Computed values

Cd3HgZn4S8 (Pm), neutral Cd vacancy (site 1 of 3), 32-atom cell by DFT-PBEsol => theoretical widest gap near the Fermi level 1.128 eV, theoretical gap between filled and empty levels 0.000 eV
VSe5 (Cmcm), 2D sheet, 2 layers by HSE12s => spin polarisation near the Fermi level 50.29 %, largest spin moment on one atom 1.564 μB
boron carbide (B13C2), In substitutional on B (next to 2 C), 1 in 26 by WC => density of states within about 0.4 eV of the Fermi level 0.122 states/eV per atom
lanthanum niobate (010) surface (P2/c), 5.7 Å film by DFT-HSE06 => mean distance to the nearest neighbour 1.914 Å, distance between the film's outermost nuclei 4.732 Å, shortest distance between two atoms 1.809 Å
SrAu11Cu (P-1), neutral Au vacancy (next to 12 Au, 1 Cu and 1 Sr), 26-atom cell by DFT-PBEsol (remark: doubtful) => density of states within about 0.4 eV of the Fermi level 0.258 states/eV per atom
Cd2Hg2ZnTe5 (100) surface (I-4m2), 4.5 Å film by DFT-r2SCAN => ionization potential 5.31 eV
YPd2Ga (Pnma), (100) surface, 3.6 Å film by DFT-PBEsol => work function 4.21 eV
NbFe4B2 (Cmmm), (100) surface, 8.4 Å film by DFT-PBEsol => density of states within about 0.2 eV of the Fermi level 0.901 states/eV per atom, spin polarisation near the Fermi level 2.65 %, largest spin moment on one atom 2.256 μB
ScPdIn2, (001) film, about 11 Å thick (on the ordered crystal's own axes), with Sn for the outermost In by DFT-HSE06 => theoretical band gap 0.00 eV
MgZn6S7 (R3m), As substituting for S (site 7 of 7), 1 in 21 by PBEsol+U => theoretical widest gap near the Fermi level 1.421 eV
Ta7Mo (Pmmm), neutral antisite Ta on the Mo sublattice, 32-atom cell by DFT-r2SCAN => mean outward shift of the defect site's first shell of neighbours 0.047 Å, largest shift of a host atom 0.057 Å
Ba3Ga2Si4 (C2/m), Sn substitutional on Ga, 1 in 6 by DFT-PBEsol => density of states within about 0.4 eV of the Fermi level 0.434 states/eV per atom
trigonal selenium (P3121), Ge substitutional, 11.1% Ge by rVV10 => theoretical gap between filled and empty levels 0.000 eV
AlGaN2 (P3m1) by DFT-r2SCAN => lattice constant a 3.146 Å, lattice constant c 10.19 Å, density 4.744 g/cm³, mean distance to the nearest neighbour 1.909 Å, shortest distance between two atoms 1.893 Å
IrCuB (010) surface (Fdd2), 9.9 Å film by PET-MAD-S 1.6 (machine-learned potential) => surface energy 2.10 J/m²
A15 Ta3Au, Cu substitutional on Ta, 1 in 24 by r²SCAN+rVV10 => density of states within about 0.4 eV of the Fermi level 0.916 states/eV per atom
InTaO4 (I41md), neutral Ta-on-In antisite, 24-atom cell by RS-DDH (remark: doubtful: the run may have ended in a false, metastable or unconverged electronic or spin state) => theoretical widest gap near the Fermi level 3.449 eV, theoretical gap between filled and empty levels 0.000 eV, net spin moment of the cell 0.250 μB, largest spin moment on one atom 0.175 μB
iron(II) tantalate (C2/m) by Hartree-Fock => largest spin moment on one atom 3.833 μB [measured: FeTa2O6 (P42/mnm): ordered moment 4.08 μB (for Fe)]
Pb4S3Se (Pmmn) by DFT-r2SCAN (remark: doubtful) => mean electron effective mass 0.17 electron masses
TiTa5 (100) surface (P21/m), 10.7 Å film by DFT-HSE06 (remark: doubtful: it includes the strain energy of another functional's geometry) => surface energy 2.91 J/m²
Ga6Al2NP7 (Pm), neutral antisite Al on the P sublattice (site 3 of 7), 32-atom cell, from the pure elements by SevenNet-l3i5 (machine-learned potential) => formation energy 2.24 eV
alpha-CaB2H8 (Fddd), neutral Li in an interstitial position, 44-atom cell by DFT-r2SCAN => largest shift of a host atom 0.408 Å
Pd7CuP2 (100) surface (I4/mmm), 5.8 Å film by BEEF-vdW => work function 4.90 eV
tetracobalt nitride (Pm-3m) by DFT-r2SCAN => density of states within about 0.4 eV of the Fermi level 0.885 states/eV per atom, spin polarisation near the Fermi level -78.89 %, largest spin moment on one atom 2.087 μB [measured: Co4N (Pm-3m): ordered moment 1.75 μB (film, for Co, 17 K, polarised neutron reflectivity at 0.5 T)]
GaAl4As2Sb3 (I-4m2), (100) surface, 8.4 Å film by DFT (LDA) => electron affinity 4.34 eV
potassium hexafluoroosmate(V) (R-3) by DFT-r2SCAN => largest spin moment on one atom 2.285 μB
Ti2Fe4AlGa (Pmma), Hf substitutional on Ti (14-fold site), 25% Hf by PBEsol+DMFT (remark: doubtful: the result may owe much to the strain of another method's geometry) => largest lasting moment of a d shell in the paramagnet 0.742 μB, largest instantaneous moment of a d shell 1.900 μB
CaOBr (C2/m) by DFT-r2SCAN (remark: doubtful) => hole mass (harmonic mean over directions) 2.152 m_e
LuScO2 (R-3m), (11-20) surface, 5.2 Å film by DFT-HSE06 => electron affinity 2.50 eV
ZrPd2Sb (P63/mmc), neutral Pd vacancy, 32-atom cell, from the pure elements by r²SCAN+SOC (remark: doubtful: it includes the strain energy of another functional's geometry) => formation energy 0.93 eV
FrHPo (010) surface (Amm2), 6.2 Å film by DFT-HSE06 => electron affinity 1.90 eV
Mg4AuCu2Ga (C2/m) by DFT-HSE06 => theoretical band gap 0.00 eV